Formula, Symmetry, Case, Functional, Result
CsHf4N5, #194, -, r2SCAN+rVV10, cell volume per atom 13.8 Å³/atom
Zr8C2N, #12, -, r2SCAN+rVV10, cell volume per atom 18.1 Å³/atom
ordered Hf0.5Ti0.5IrPt2, #139, -, GGA-PBEsol, bulk modulus K 282 GPa
ordered Ge0.25Si0.75(211), #115, -, r²SCAN, surface energy γ 1.40 J m⁻²
Gd12Al17Si3O45N3, P1, site: Gd1, an estimate of Ce³⁺'s light (PBEsol ΔSCF and a learned potential's force constants), estimated Stokes shift for trivalent cerium 0.30 eV; estimated bandwidth of each component of the Ce³⁺ emission doublet at 300 K 239 meV
Gd3Lu4ScH8O8, #81, -, r²SCAN, computed Eg 3.18 eV
K2PdSnSe4, I4/mcm, -, r²SCAN, net magnetic moment μ 0.00 μB per atom
Li9WN5, I-4, -, r²SCAN, density ρ 3.62 g/cm³; energy relative to competing phases 20 meV atom⁻¹; atomization energy per atom 3.84 eV atom⁻¹
HgMoO4, #15, -, r2SCAN+D4, net magnetic moment μ 0.00 μB per atom
CsRbSc2Hf6N10, Pm, -, r²SCAN, net magnetic moment μ 0.00 μB per atom
Zr2N2Te, #11, -, r2SCAN+D4, G 37 GPa; elastic modulus 99 GPa
MgSiTe3(0001), #148, -, r2SCAN+rVV10, work function φ 5.95 eV
Ta3Se2, I4/mmm, -, r2SCAN+D4, density ρ 11.84 g/cm³; DOS(EF) 0.347 per eV per atom
Y12O11(O2)7, #1, -, r2SCAN+rVV10, E_form -3.17 eV atom⁻¹
V7O8, #121, -, r²SCAN, area-averaged γ of the equilibrium crystal shape (ECS) 1.36 J m⁻²; area fraction of the dominant facet family in the Wulff shape 53 %; degree of flatness of the equilibrium particle shape 1.03; elongation of the Wulff polyhedron 1; 5 nm particle formation energy -2.253 eV atom⁻¹
Ba3NSe, Cmcm, -, r²SCAN, E_form -1.16 eV atom⁻¹
alpha-quartz-type GaAsO4, #152, "neutral O vacancy (V_O), O-rich regime", r²SCAN, E_f 2.86 eV
RhIn, #123, -, r2SCAN+rVV10, net magnetic moment μ 0.00 μB per atom
K3Ca12Bi4Se3Br9, Pm-3n, -, r2SCAN with spin-orbit coupling, r2SCAN spin splitting at the valence band maximum 0.000 meV; r2SCAN k-linear spin-splitting coefficient at the VBM 0.00 eV Å; proportion of Rashba-type spin texture at the VB edge calculated with r²SCAN 0.00 %; r2SCAN spin splitting at the conduction band minimum 0.000 meV; linear spin-splitting coefficient at the conduction band minimum (r2SCAN) 0.00 eV Å
Zr6Pd16Al7, Fm-3m, -, r²SCAN, net magnetic moment μ 0.00 μB per atom
Ba2C3, #12, -, r2SCAN+rVV10, cell volume per atom 20.4 Å³/atom
RaBe2As2, #62, -, HSE, computed direct band gap 0.73 eV; computed band gap including spin-orbit coupling 0.69 eV
Zn3TaN4(110), #31, -, r²SCAN, work function φ 5.56 eV
Ba5Ru2O9I2, #194, -, r²SCAN, density ρ 5.28 g/cm³; energy relative to competing phases -39 meV atom⁻¹; atomization energy per atom 5.11 eV atom⁻¹